DFT-HSE06 run on Fe1 K1 Te2 in C2/m finished: calculated Eg^dir = 1.35 eV
RPBE run on Bi1 Cu1 O1 Te1 in P4/nmm, compare: mixture finished: V_RPBE = 20.71 Å^3/atom, formation energy computed using the RPBE functional = -0.468 eV per atom
DD-r2SCANH with spin-orbit coupling run on CaNb2O6 in Pbcn finished: excess of the smallest direct bandgap over the fundamental bandgap at the DD-r2SCANH level = 0.07 eV
DFT-r2SCAN run on Ag1 Ti1 Zr1 in I4mm finished: calculated bandgap energy = 0.0 eV
DFT-HSE06 run on La1 Na2 P3 Zn2 in I4/mmm finished: calculated Eg^dir = 0.48 eV
DFT-PBE run on CaSc3ZrSi5 in P21/m finished: ρ = 3.57 g/cm^3, cohesive energy Ec = 5.06 eV per atom, DOS at the Fermi level = 0.56 per eV per atom
r2SCAN+U+rVV10 run on Fe3Br5F in P31m finished: net spin moment = 0.0 μB/atom
DFT-r2SCAN run on Co1 Ni2 O6 Te1 in R3̄ finished: heat of formation = -1.2 eV per atom
r2SCAN+rVV10 run on Cs1 Na3 O2 in P3̄m1 finished: modulus of elasticity in shear = 12.8 GPa, E-modulus = 33.1 GPa
DFT-r2SCAN run on Cl1 O4 Re1 Sr1 in Pmn2₁ finished: calculated Eg^dir = 3.74 eV
DFT-PBE run on B2 Nb2 Os5 Sn1 in P4/mbm finished: heat of formation = -0.2 eV per atom
DFT-r2SCAN run on N1 Ni1 Ti1 in P4/nmm finished: modulus of elasticity in shear = 133 GPa, E-modulus = 338 GPa
r2SCAN+rVV10 run on ReO3Cl in Immm finished: volume per atom = 18 Å^3/atom
r2SCAN+rVV10 run on Ge1 S1 Se1 Sn1 in P6₃mc finished: heat of formation = -0.3 eV per atom
r2SCAN+rVV10 run on Cl1 La1 in R3̄m finished: compression modulus = 24 GPa
r2SCAN+U+rVV10 run on beta-TiCl₃ finished: volume per atom = 24 Å^3/atom [measured: volume = 24.77 Å³/atom (diffraction)]